Simulation summary

crystal	symmetry	case	method	remark	result	expt.
SnCu2SbBi2	Cm	on the lattice of SnAu2SbBi2	BEEF-vdW	-	theoretical band gap 0.00 eV	-
Co10 Cu2 Mo1 W3	P4/mmm	P = 2.5 GPa	r²SCAN	doubtful: a reported test of magnetic order or of stability may not show what is said of it	magnetic moment 0.31 μB/atom	-
Mg1 S3 Sr2	P-3m1	-	WC	-	hole mass (harmonic mean over directions) 0.498 m_e; shear modulus (Hill average) 34.72 GPa; Young's modulus (Hill average) 87.01 GPa; elastic constant C11 98.27 GPa; elastic constant C12 37.77 GPa	-
In1 Ir7	Fm-3m	-	r²SCAN	-	longitudinal speed of sound in a polycrystal 5.241 km/s; transverse speed of sound in a polycrystal 2.934 km/s; elastic Debye temperature 395.8 K	-
C7H9NO2S	P1	-	HSE06+D3	-	lattice constant a 5.115 Å; lattice constant b 8.152 Å; lattice constant c 9.714 Å; density 1.473 g/cm³; mean distance to the nearest neighbour 1.157 Å; shortest distance from O to its first shell of neighbours 1.427 Å	a = 5.156, b = 8.325, c = 9.858 Å (single crystal, 295 K, single-crystal X-ray diffraction, on the paper's own axes)
Co2InGe	Fm-3m	-	BEEF-vdW	-	theoretical band gap 0.00 eV	-
Pd2 Si2 U1	I4/mmm	-	LDA	-	density of states within about 0.4 eV of the Fermi level 1.527 states/eV per atom; largest spin moment on one atom 1.755 μB	ordered moment = 1.96 μB (powder, for U, 4.2 K, neutron diffraction)
Cu2HgSnSe2Te2	P1	P1 order with 67% unlike pairs	PET-OMAD-S (machine-learned potential)	-	energy relative to the C2 order 4.800 meV/atom	-